Calculated properties

crystal & symmetry & system & experiment & functional & remark & result \\
\hline
BaMn$_{2}$O$_{4}$ & P2$_{1}$/m, monoclinic & - & - & r²SCAN+rVV10 & - & mass per unit volume 5.41 g/cc; formation energy ΔE$_{cp}$ relative to the most competing phases 32 meV/atom; atomisation energy per atom 5.40 eV per atom \\
Cd$_{2}$GeTe$_{4}$ & I$\bar{4}$, tetragonal & - & - & HSE & - & theoretical band gap E$_{g}$ 1.28 eV \\
A15 Mo$_{3}$Si & - & (110) surface & - & GGA-PBEsol & - & E$_{surf}$ 2.95 J m⁻² \\
CuMgVO$_{4}$ & Cmcm, orthorhombic & element: V & - & PBEsol+U+V (U and V by linear response) & - & largest atomic magnetic moment from PBEsol+U+V 0.00 Bohr magnetons \\
Al$_{3}$BC & P6$_{3}$cm, hexagonal & - & - & HSEsol & - & theoretical band gap E$_{g}$ 0.99 eV \\
AgInS$_{2}$ & Pna2$_{1}$, orthorhombic & Li interstitial defect & - & a hydrogen-like model (on r²SCAN's band mass) & a hydrogen-like estimate & donor ionisation energy E$_{C}$ − E$_{D}$ calculated with DD-RSH-CAM 0.02 eV; deepest defect level from the nearest band edge (DD-RSH-CAM) 0.02 eV \\
CaSn$_{2}$F$_{6}$ & P2$_{1}$/c, monoclinic & - & CaSn2F6 (P-1): volume 16.73 Å³/atom (diffraction) & r²SCAN+rVV10 & - & volume per atom 16.2 Å³/atom \\
CdAlAsSe & R3m & - & - & HSE & - & total magnetic moment per atom 0.00 μ_B/atom \\
Hg$_{2}$ZnTe$_{2}$S & Cmc2$_{1}$, orthorhombic & - & - & r²SCAN+rVV10 & - & mass per unit volume 7.23 g/cc; formation energy ΔE$_{cp}$ relative to the most competing phases 95 meV/atom; atomisation energy per atom 2.21 eV per atom \\
HoMgCu & P-62m & - & - & r²SCAN & - & bulk modulus K 66 GPa \\
perovskite YScO$_{3}$ & - & (121) surface & - & r²SCAN & - & E$_{surf}$ 1.35 J m⁻² \\
defect chalcopyrite HgGa$_{2}$Se$_{4}$ & - & (100) surface & - & band alignment in G0W0 (on r²SCAN's bands) & - & ionization energy (G0W0) 7.25 eV; electron affinity χ of the lowest-energy surface from G_0W_0 5.12 eV \\
Cs$_{3}$Ta(O$_{2}$)$_{4}$ & I$\bar{4}$2m, tetragonal & - & - & r²SCAN & - & total magnetic moment per atom 0.00 μ_B/atom \\
AuNbF$_{6}$ & R$\bar{3}$, rhombohedral & - & - & r²SCAN & - & E$_{f}$ -2.60 eV per atom \\
SrCu2O2 & I41/amd & - & - & derived from HSE06, and from the study of self-trapping (r²SCAN+rVV10, with the carrier's self-interaction removed), with any spin-orbit correction & - & theoretical bandgap with any SOC correction, minus the depth of the hole polaron level 2.66 eV \\
K2CuSb & Cmcm & (100) surface & - & r²SCAN+rVV10 & - & E$_{surf}$ 0.30 J m⁻² \\